First-principles data

Formula; Symmetry; Case; Method; Remark; Result; lab value
Zn2SSe; R-3m; -; PBE+D3(BJ); -; "DOS within ~0.2 eV of EF 0.208 states/eV per atom; average Fermi velocity 3.974 10⁵ m/s"; -
BaSrHfSnO6; F-43m; -; LAK; -; effective mass of electrons 0.37 mₑ; -
NaLiTa2O6; R3; uniaxial strain ∥ [1-100]: +3%; MACE-MPA-0 (machine-learned potential); -; atomic volume 12.0 A^3/atom; -
BaSnS2; P21/c; +3% (010) biaxial strain; DFT-LDA; -; "hole effective mass (harmonic mean over directions) 0.525 mₑ; mean in-plane stress σ∥ (positive = tensile) 2.397 GPa"; -
Al2SbAs; R3m; -2.4% biaxial strain in the (0001) plane; DFT (PBE); without LO-TO splitting; top zone-centre optical mode 356 cm^-1; -
FeSe (ferrous selenide); P63/mmc; -; rev-vdW-DF2; -; magnetic moment 0.94 μ_B/atom; -
Zr2Ti2VN5; R-3m; -0.8% (0001) biaxial strain; DFT-LDA; -; calculated Eg 0.00 eV; -
Mn2TlIn3O8; R3m; -; r2SCAN meta-GGA; -; magnetic moment 0.01 μ_B/atom; -
WGeSi; I4mm; -; vdW-DF2; -; calculated Eg 0.00 eV; -
Cd2HgS3; P3m1; -; MACE-MPA-0 (machine-learned potential); -; atomic volume 26.6 A^3/atom; -
B2 HfOs; -; +2% equibiaxial strain in (111), other strain components zero; DFT (PBE); without LO-TO splitting; top zone-centre optical mode 141 cm^-1; -
Cr2Ni3Zn; P4/mmm; -; vdW-DF2; doubtful; magnetic moment 0.08 μ_B/atom; -
RbMgHBr2; Pmmm; -; PBE+U; doubtful; effective mass of electrons 0.51 mₑ; -
RbCdBr3 (rubidium cadmium bromide); P63mc; -; DFT (PBEsol); -; formation energy per atom -1.35 eV atom⁻¹; RbCdBr3 (Pnma): formation enthalpy -727 kJ/mol, or -1.507 eV per atom (by solution calorimetry)
LiCl; F-43m; -; DFT (PBE); -; static dielectric constant 4.7; LiCl (NaCl type, Fm-3m): static permittivity 12 (infrared reflectivity oscillator fit)
ordered In0.4Ga0.6P; R3m; -; PET-OMAD-S (machine-learned potential); without LO-TO splitting; top zone-centre optical mode 365 cm^-1; -